{"formula": "V3WTa2C6", "sg": "No. 2", "case": "substitutional titanium on the vanadium site (Ti_V) (site 2 of 2), 1 of 6 replaced", "xc": "DFT-HSE06", "DOS near EF (about ±0.4 eV) [states/eV per atom]": 0.269}
{"formula": "cubic BaFeO3", "sg": "Pm-3m", "xc": "SCAN", "DOS near EF (about ±0.4 eV) [states/eV per atom]": 0.181, "near-EF spin polarization [%]": 20.82, "largest atomic spin magnetic moment [μ_B]": 3.448}
{"formula": "WTaS3Se", "sg": "No. 8", "xc": "optB88-vdW", "DOS near EF (about ±0.4 eV) [states/eV per atom]": 0.497}
{"formula": "Ta3Si5C8", "sg": "No. 6", "case": "neutral tantalum-site vacancy (V_Ta) (site 2 of 3), simulation box of 32 atoms", "xc": "DFT-HSE06", "DOS near EF (about ±0.4 eV) [states/eV per atom]": 0.148}
{"formula": "AgAu2", "sg": "No. 141", "case": "neutral antisite silver on the gold sublattice (Ag_Au) (next to 4 Ag and 8 Au), simulation box of 24 atoms", "xc": "DFT-PBEsol", "remark": "doubtful", "DOS near EF (about ±0.4 eV) [states/eV per atom]": 0.309}
{"formula": "Ta8Ge5", "sg": "No. 166", "case": "substitutional tin on the germanium site (Sn_Ge) (12-fold site), 1 of 10 replaced", "xc": "DFT-r2SCAN", "DOS near EF (about ±0.4 eV) [states/eV per atom]": 0.549}
{"formula": "Nb2CrMn", "sg": "P4/mmm", "case": "neutral Cr-on-Nb antisite, 32-atom cell", "xc": "DFT-r2SCAN", "DOS near EF (about ±0.4 eV) [states/eV per atom]": 0.675}
{"formula": "PdRhLa2Ge4", "sg": "No. 6", "case": "neutral lanthanum-site vacancy (V_La) (next to 10 Ge, 4 Pd and 1 Rh), simulation box of 32 atoms", "xc": "DFT-r2SCAN", "DOS near EF (about ±0.4 eV) [states/eV per atom]": 0.482}
{"formula": "Al8C3N4", "sg": "No. 166", "case": "substitutional phosphorus on the carbon site (P_C) (6-fold site), 1 of 9 replaced", "xc": "DFT-PBEsol", "DOS near EF (about ±0.4 eV) [states/eV per atom]": 0.129}
{"formula": "Al4Ni3Rh", "sg": "No. 123", "case": "substitutional palladium on the rhodium site (Pd_Rh), 1 of 4 replaced", "xc": "r2SCAN+SOC", "DOS near EF (about ±0.4 eV) [states/eV per atom]": 0.420}
{"formula": "YbCr4Al8", "sg": "I4/mmm", "xc": "DFT-r2SCAN", "DOS near EF (about ±0.4 eV) [states/eV per atom]": 0.710}
{"formula": "Ru2Rh3CoAl6", "sg": "I4/mmm", "case": "neutral Rh vacancy (8-fold site), 24-atom cell", "xc": "rev-vdW-DF2", "DOS near EF (about ±0.4 eV) [states/eV per atom]": 0.337}
{"formula": "Zr6Fe7", "sg": "R-3m", "xc": "PBEsol+SOC", "DOS near EF (about ±0.4 eV) [states/eV per atom]": 1.091, "largest atomic spin magnetic moment [μ_B]": 1.512, "maximum on-site orbital magnetic moment (absolute value) [μ_B]": 0.046}
{"formula": "AgRhTe4", "sg": "No. 10", "case": "substitutional antimony on the silver site (Sb_Ag), 1 of 4 replaced", "xc": "HISS", "DOS near EF (about ±0.4 eV) [states/eV per atom]": 0.272}
{"formula": "ZrCo2Al", "sg": "Fm-3m", "case": "Ga substituting for Al, 1 in 8", "xc": "r2SCAN+rVV10", "DOS near EF (about ±0.4 eV) [states/eV per atom]": 0.422, "near-EF spin polarization [%]": 60.61, "total spin moment ms of the cell [μ_B]": 8.009, "largest atomic spin magnetic moment [μ_B]": 0.788}
{"formula": "C15 Pt2Pu", "xc": "DFT-r2SCAN", "DOS near EF (about ±0.4 eV) [states/eV per atom]": 1.574, "near-EF spin polarization [%]": 71.69, "largest atomic spin magnetic moment [μ_B]": 5.272}
{"formula": "Sn2Ni8Sb", "sg": "No. 71", "xc": "DFT-HSE06", "DOS near EF (about ±0.4 eV) [states/eV per atom]": 0.442}
{"formula": "PuBi", "sg": "Fm-3m", "xc": "DFT-r2SCAN", "DOS near EF (about ±0.4 eV) [states/eV per atom]": 1.820, "near-EF spin polarization [%]": 92.25, "largest atomic spin magnetic moment [μ_B]": 5.127, "experiment": "ordered moment 0.5 μB (for Pu)"}
{"formula": "Au2PtCd3", "sg": "No. 123", "xc": "DFT-PBEsol", "DOS near EF (about ±0.4 eV) [states/eV per atom]": 0.308}
{"formula": "Y5BSe4", "sg": "I4/m", "case": "Sc substituting for Y (next to 2 B and 4 Se), 1 in 15", "xc": "r2SCAN+SOC", "DOS near EF (about ±0.4 eV) [states/eV per atom]": 0.330}
{"formula": "RhIrBaO6", "sg": "No. 149", "case": "neutral interstitial fluorine (F_i), simulation box of 27 atoms", "xc": "vdW-DF-C09", "DOS near EF (about ±0.4 eV) [states/eV per atom]": 0.586}
{"formula": "PdPt7Ge3Si5", "sg": "No. 6", "case": "neutral germanium-site vacancy (V_Ge) (next to 2 Ge, 2 Pd and 4 Pt), simulation box of 32 atoms", "xc": "MS-PBEl", "DOS near EF (about ±0.4 eV) [states/eV per atom]": 0.243}
{"formula": "Mo3W3Si2", "sg": "R32", "xc": "DFT-HSE06", "DOS near EF (about ±0.4 eV) [states/eV per atom]": 0.349, "Hill shear modulus [GPa]": 154.5, "VRH-averaged elastic modulus E [GPa]": 394.2, "highest zone-center phonon frequency of the computed cell [1/cm]": 342.5, "Mo3Si–W3Si mixing energy (Pm-3n endmembers as reference) [meV per atom]": -6.931, "νH": 0.276}
{"formula": "Nb3Ta5C8", "sg": "No. 166", "xc": "rMS-RPBEl", "DOS near EF (about ±0.4 eV) [states/eV per atom]": 0.329}
{"formula": "NbTiSi", "sg": "No. 157", "xc": "HISS", "DOS near EF (about ±0.4 eV) [states/eV per atom]": 0.473}
{"formula": "LaGe3", "sg": "No. 166", "case": "neutral interstitial helium (He_i), simulation box of 48 atoms", "xc": "SG4", "DOS near EF (about ±0.4 eV) [states/eV per atom]": 0.477}
{"formula": "Nb8Ge", "sg": "No. 69", "case": "neutral niobium-site vacancy (V_Nb) (next to 2 Ge and 12 Nb), simulation box of 36 atoms", "xc": "DFT-HSE06", "DOS near EF (about ±0.4 eV) [states/eV per atom]": 0.741}
{"formula": "Zr3CrAl2C2", "sg": "P3m1", "xc": "DFT-PBEsol", "DOS near EF (about ±0.4 eV) [states/eV per atom]": 0.522, "near-EF spin polarization [%]": 4.45, "largest atomic spin magnetic moment [μ_B]": 1.116}
{"formula": "WV3", "sg": "No. 225", "case": "neutral vanadium-site vacancy (v_V) (next to 4 V and 4 W), simulation box of 32 atoms", "xc": "DFT-r2SCAN", "DOS near EF (about ±0.4 eV) [states/eV per atom]": 1.248}
{"formula": "NbVSr2O6", "sg": "No. 12", "xc": "TM", "DOS near EF (about ±0.4 eV) [states/eV per atom]": 0.308, "near-EF spin polarization [%]": 60.36, "largest atomic spin magnetic moment [μ_B]": 1.395}
{"formula": "Zn4AuPtLa2", "sg": "No. 38", "case": "substitutional cobalt on the platinum site (Co_Pt), 1 of 4 replaced", "xc": "DFT-PBEsol", "DOS near EF (about ±0.4 eV) [states/eV per atom]": 0.560}
{"formula": "La4InGa2", "sg": "R-3m", "case": "Mg substituting for In, 1 in 4", "xc": "r2SCAN+SOC", "DOS near EF (about ±0.4 eV) [states/eV per atom]": 0.880}